Benchmark for CoSb3 skutterudite

Poisson's ratio. Calculations give 0.182 with LAK, 0.203 with HSE06 hybrid DFT, 0.215 with RPBE, 0.221 with PBE+U, 0.229 with PBE+D3, 0.231 with DFT (PBEsol), 0.224 with rVV10, 0.222 with DFT (PBE), 0.234 with DFT-LDA, 0.192 with r2SCAN0, 0.21 with r2SCAN meta-GGA, 0.217 with revPBE, 0.185 with B3LYP and 0.213 with BEEF-vdW. Measurements give 0.23 (skutterudite, 298 K, 99% dense), 0.22 and 0.2 (skutterudite, 298 K, 99% dense).

Lattice thermal conductivity at 300 K. Calculations give 12.46 W/(m K) with r2SCAN meta-GGA, 12.66 W/(m K) with Boltzmann equation in r2SCAN, 11.78 W/(m K) with PET-MAD-S 1.6 (machine-learned potential), 11.39 W/(m K) with Boltzmann equation in PET-MAD, on a structure that the potential relaxed and DFT didn't, by the Boltzmann equation in a learned potential, 11.38 W/(m K) with DFT (PBEsol) and 11.33 W/(m K) with Slack's formula on r2SCAN+rVV10's elastic constants. Experiment gives 5 W/(m K) (thermal conductivity, skutterudite, 300 K).

Band gap. Calculations give 1.23 eV with PBE0, 0.40 eV with r2SCAN, corrected for spin-orbit coupling, 0.16 eV with WC, 0.88 eV with HISS, on the r2SCAN structure, 0.16 eV with DFT (PBE), 0.84 eV with r2SCANh, on the r2SCAN structure, 0.00 eV with HLE17, on the r2SCAN structure, 0.58 eV with HSE06, corrected for spin-orbit coupling, 0.29 eV with DFT-LDA, 0.40 eV with r2SCAN with spin-orbit coupling, on the r2SCAN structure, 2.67 eV with CAM-B3LYP, on the r2SCAN structure, 0.00 eV with BEEF-vdW, 0.23 eV with TPSS and 0.43 eV with r2SCAN meta-GGA. Experiment gives 0.03 eV (skutterudite, ultraviolet photoemission spectroscopy) and 0.2 eV (skutterudite, approximate).

Young's modulus. Calculations give 157 GPa with MS2, 134 GPa with RPBE, 130 GPa with rVV10, 160 GPa with r2SCAN meta-GGA, 145 GPa with rev-vdW-DF2, 167 GPa with HSE06 hybrid DFT, 141 GPa with DFT (PBE), 132 GPa with BEEF-vdW, 158 GPa with revPBE+D3, 156 GPa with DFT (PBEsol), 164 GPa with r2SCAN+D4, 164 GPa with r2SCAN+rVV10, 164 GPa with DFT-LDA and 170 GPa with PBE0. Experiment gives 148 GPa (ultrasound and nanoindentation).

Electronic dielectric constant. Calculations give 23.1 with r2SCAN shifted to the HSE06 gap and 26.5 with r2SCAN meta-GGA. Measurements give 25 (skutterudite, approximate value) and 25.6 (far-infrared reflectivity).

Volume. Calculations give 23.21 Å³/atom with r2SCAN meta-GGA, 22.7 Å³/atom with r2SCAN0, 22.81 Å³/atom with PBE0, 26.51 Å³/atom with vdW-DF2, 23.31 Å³/atom with vdW-DF3-opt2, 23.27 Å³/atom with optB86b-vdW, 21.76 Å³/atom with HSE06+D3, 22.71 Å³/atom with HSE06 hybrid DFT, 22.79 Å³/atom with SCAN, 22.2 Å³/atom with HSEsol, 24.23 Å³/atom with RPBE, 22.67 Å³/atom with DFT (PBEsol), 23.68 Å³/atom with DFT (PBE) and 23.41 Å³/atom with r2SCAN, at 300 K with vibrations. In the lab it is 23.05 Å³/atom (diffraction) and 23.69 Å³/atom (diffraction).